compound	symmetry	system	method	remark	result	experiment
beta-lutetium pyrosilicate	-	Sn-for-Lu substitution (SnLu), 1/6 substitution	DFT (PBEsol)	-	net μ_spin per cell 1 Bohr magnetons; maximum spin magnetic moment on a single atom 0.233 Bohr magnetons	-
lanthanum copper antimonide LaCu₂Sb₂	Cmme	As-for-Sb substitution (AsSb) (5-fold site), 1/12 substitution	DFT (PBEsol)	-	unit cell dimension a 6.454 Å; length of lattice vector b 6.506 Å; c-axis length 9.969 Å; average distance from the impurity site to the 5 nearest atoms 2.411 Å; atomic volume change ΔΩ/Ω_0 -1.361 %	-
Ca4In2O	I41/amd	(110) surface, 8.6 Å film	r²SCAN+D3(BJ)	-	E_vac − E_F 2.82 eV	-
potassium carbide KC	I4₁/acd	-	HSE06 hybrid DFT	-	theoretical widest band gap in the vicinity of the Fermi level 4.518 eV; theoretical gap between the highest occupied and lowest unoccupied levels 4.518 eV	-
MnNiSn	F-43m	(110) surface, 8.2 Å film	r²SCAN+rVV10	-	total magnetic moment per atom 1.40 μB per atom	-
magnesium platinum silicide Mg₄PtSi₂	R3̄m	(112̄0) face, t_film = 8.8 Å	r²SCAN+SOC	doubtful: it includes the strain energy of another functional's geometry	surface formation energy 0.97 J/m2	-
β-copper iodide	P3̄m1	two-dimensional crystal, layer number N = 1	HISS+SOC	-	electron effective mass 0.34 m₀	-
gallium iron nitride Ga₇FeN	I4mm	-	SevenNet-0 (machine-learned potential)	-	heat of formation 0.12 eV/atom	-
titanium molybdenum carbide Ti₃MoC₄	R3̄m	(112̄0) face, t_film = 7.6 Å	DFT (PBEsol)	-	average DOS within approximately ±0.2 eV of the Fermi level 0.380 states/eV per atom	-
intermetallic Pd₅PtPb₁₄	I4mm	-	PET-OMAD-S (machine-learned potential)	-	mean atomic volume 24.7 Å³/atom	-
Nb3WSi2C6	P3m1	Mo substituting for Nb (site 1 of 3), 1 in 9	r2SCAN meta-GGA	-	ΔE_sub 0.93 eV	-
ordered Sc₀.₂₅In₀.₂₅Ga₀.₅N	C2/m	-	HSE06 hybrid DFT	-	theoretical widest band gap in the vicinity of the Fermi level 2.680 eV; theoretical gap between the highest occupied and lowest unoccupied levels 2.680 eV	-
cesium chromium vanadium chloride CsCrVCl₆	P312	neutral Cl vacancy (Vac_Cl), 27-site supercell, all Δμ = 0 relative to the elemental phases	DFT (PBEsol)	-	formation energy E_f 2.92 eV	-
In₃NPSb	Cm	-	r2SCAN meta-GGA	-	unit cell dimension a 13.59 Å; length of lattice vector b 4.049 Å; c-axis length 11.71 Å	-
kesterite Cu2ZnSnSe4	I-4	Zr substituting for Cu (site 2 of 2), 1 in 10	GAM	-	theoretical widest band gap in the vicinity of the Fermi level 0.265 eV; theoretical gap between the highest occupied and lowest unoccupied levels 0.000 eV	undoped Cu2ZnSnSe4 (I-4): band gap 1.0 eV
ytterbium silicide Yb₃Si₅	P31m	-	HSE06 hybrid DFT	-	average DOS within approximately ±0.4 eV of the Fermi level 0.380 states/eV per atom	-
HfTaSnS6	P3m1	I substituting for S (site 3 of 6), 1 in 24	r²SCAN+D3(BJ)	-	ΔE_sub 1.05 eV	-
ordered PbS₀.₄Se₀.₂Te₀.₄	C2/m	-	HSE06 hybrid DFT	-	min. internuclear distance 3.003 Å	-
intermetallic Fe₂CoPt₅Ni₂	P2/m	neutral Co vacancy (VCo), calculated in a cell of 40 atoms	DFT (PBEsol)	-	average DOS within approximately ±0.4 eV of the Fermi level 1.127 states/eV per atom; spin polarisation of the electronic states near the Fermi level -38.88 %; net μ_spin per cell 42.01 Bohr magnetons; maximum spin magnetic moment on a single atom 2.970 Bohr magnetons	-
Nb4ZnSnC2	P-6m2	neutral Zn-on-Sn antisite, 32-atom cell, from the pure elements	PET-OMAD-S (machine-learned potential)	-	formation energy E_f -0.04 eV	-
ordered Sc₂Se₀.₅S₁.₅Te	Cm	-	TM	doubtful	electron effective mass 0.52 m₀	-
cadmium zinc sulfide CdZn₂S₃	P31m	Se-for-S substitution (SeS) (next to 2 Cd and 2 Zn), 1/18 substitution	DD-PBE0	-	theoretical widest band gap in the vicinity of the Fermi level 2.990 eV; theoretical gap between the highest occupied and lowest unoccupied levels 2.990 eV	-
Cd2ZnS2Se	Cm	neutral S vacancy (next to 4 Cd), 24-atom cell, from the pure elements	r²SCAN+rVV10	doubtful: it includes the strain energy of another functional's geometry	formation energy E_f 2.91 eV	-
intermetallic Ca₂Pt₂Sn	C2/m	Ge-for-Sn substitution (GeSn), 1/6 substitution	DFT (PBEsol)	-	average DOS within approximately ±0.4 eV of the Fermi level 0.459 states/eV per atom	-